{"formula": "hexagonal lanthanum oxysulfide", "sg": "P3̄m1", "case": "under 16 GPa", "measured": "La2O2S (P-3m1) at ambient pressure: volume = 19.70 Å³/atom (diffraction)", "xc": "PET-OMAD-S (machine-learned potential)", "V/N [Å³ per atom]": 17.0}